DFT results

K2Ce(PO4)2 (I41/amd) by LDA -> a 6.762 angstrom, lattice parameter c 17.563 angstrom [lab value: a = 7.032, c = 16.68 Å (diffraction)]